DFT results

## rhombohedral dibarium nitride (Ba$_{2}$N) (R$\bar{3}$m), +3% (0001) biaxial strain, out-of-plane dimension fixed
rVV10 results
computed electronic band gap: 0.00 eV
lab value: unstrained Ba2N (R-3m): band gap 0 eV (metallic, no gap)

## α-lithium antimonide
PBE results
computed electronic band gap: 0.49 eV
lab value: band gap 1.0 eV (hexagonal, n-type)

## stishovite (silica), uniaxial strain ε = +1% along [100]
B3LYP results
computed electronic band gap: 7.91 eV
lab value: unstrained SiO2 (P42/mnm): optical gap 8.75 eV (single crystal, 290 K, optical absorption threshold)

## vacancy-ordered double perovskite cesium tellurium iodide, at a pressure of 0.5 GPa
GLLB-SC results
computed electronic band gap: 2.24 eV
lab value: Cs2TeI6 (Fm-3m) at ambient pressure: optical gap 1.59 eV (UV-vis reflectance)

## Mg2Si (Fm-3m), -0.5% biaxial strain in the (110) plane
r2SCAN results
computed electronic band gap: 0.40 eV
lab value: unstrained Mg2Si (Fm-3m): band gap 0.78 eV (optical indirect gap)

## B1 strontium telluride, at a pressure of 1 GPa
GW (G0W0@PBE) results
computed electronic band gap: 2.67 eV
lab value: SrTe (Fm-3m) at ambient pressure: smallest direct gap 3.6 eV (optical spectroscopy)

## alpha-Sn (Fd-3m), +2% uniaxial strain along [111]
revPBE+SOC results
computed electronic band gap: 0.00 eV
lab value: unstrained Sn (α, Fd-3m): band gap 0.0 eV (300 K)

## CdAgSb (F-43m)
LDA results
computed electronic band gap: 0.00 eV

## tetragonal BInN$_{2}$ (I$\bar{4}$2d)
LDA (VWN) results
computed electronic band gap: 1.90 eV

## graphite (carbon) (P6$_{3}$/mmc)
LDA results
computed electronic band gap: 0.00 eV
lab value: band gap 0.0 eV (graphite, 0 K)

## 3C-silicon carbide, uniaxial strain ε = -1.2% along [110]
HSE06@PBE results
computed electronic band gap: 2.15 eV
lab value: unstrained SiC (3C, F-43m): band gap 2.3 eV (indirect)

## fcc iridium, uniaxial strain ε = +2.4% along [001]
r2SCAN results
computed electronic band gap: 0.00 eV
lab value: unstrained Ir (fcc, Fm-3m): band gap 0 eV (a metal, no gap)

## InBPSb (R3m), +3% biaxial strain in the (0001) plane
r²SCAN+rVV10 results
computed electronic band gap: 0.50 eV

## tetragonal K$_{2}$HBr (P4/mmm)
HSE06@PBE results
computed electronic band gap: 4.21 eV

## wurtzite zinc sulphide
HSE06@PBE results
computed electronic band gap: 3.47 eV
lab value: band gap 3.91 eV (2H, 2 K, gap at Gamma)

## L12 TiRh$_{3}$, in the unit cell of HfRh$_{3}$
BLYP results
computed electronic band gap: 0.00 eV
lab value: unstrained TiRh3 (Pm-3m): band gap 0 eV (a metal, no gap)

## wurtzite boron phosphide, under biaxial strain of +1% in the (0001) plane
HSE06 results
computed electronic band gap: 1.92 eV
lab value: unstrained BP (zinc blende, F-43m): band gap 2.02 eV (single crystal, 298 K, indirect, photo-emf at Au contact)

## rhombohedral Ca$_{2}$PI (R$\bar{3}$m), -2.4% (11$\bar{2}$0) biaxial strain, out-of-plane dimension fixed
HSE06@PBE results
computed electronic band gap: 2.21 eV

## α-sodium cobalt oxide, under biaxial strain of -0.5% in the (0001) plane
r2SCAN results
computed electronic band gap: 1.75 eV

## CaF2 (Fm-3m)
PBE0@PBE results
computed electronic band gap: 10.29 eV
lab value: band gap 11.8 eV

## half-Heusler ScNiSb, uniaxial strain ε = +1.2% along [001]
HSE06 results
computed electronic band gap: 0.37 eV
lab value: unstrained ScNiSb (F-43m): band gap 0.38 eV (Arrhenius fit of resistivity)

## tetragonal PbTiO3 (P4mm)
HSE06 results
computed electronic band gap: 3.00 eV

## orthorhombic silicon disulfide, uniaxial strain ε = +1.2% along [100]
HSEsol results
computed electronic band gap: 3.70 eV

## cubic Li$_{2}$MgTl (Fm$\bar{3}$m)
LDA results
computed electronic band gap: 0.00 eV

## TaMoC2 (P-3m1), on the lattice of TaNbC2
PBEsol results
computed electronic band gap: 0.00 eV

## trigonal Ru$_{2}$Ir (P$\bar{3}$m1)
LDA+SOC results
computed electronic band gap: 0.00 eV

## trigonal YAlN$_{2}$ (P3m1), at a pressure of 6 GPa
HSE06@PBE results
computed electronic band gap: 3.00 eV

## InAl2P2As (I-4m2), +1.5% biaxial strain in the (001) plane
HSE06@PBE results
computed electronic band gap: 2.17 eV

## AlB3P4 (P-43m)
HSE06 results
computed electronic band gap: 1.75 eV

## layered LCO (R$\bar{3}$m), under biaxial strain of -1.5% in the (0001) plane
PBEsol results
computed electronic band gap: 1.03 eV

## cubic mercury telluride (HgTe) (F$\bar{4}$3m), at a pressure of 4 GPa
PBEsol0 results
computed electronic band gap: 0.36 eV
lab value: HgTe (zincblende, F-43m) at ambient pressure: band gap 0.0 eV (298 K, zero-gap, direct)

## cubic Rb$_{4}$Cl$_{3}$F (Pm$\bar{3}$m)
HSE06@PBE results
computed electronic band gap: 6.47 eV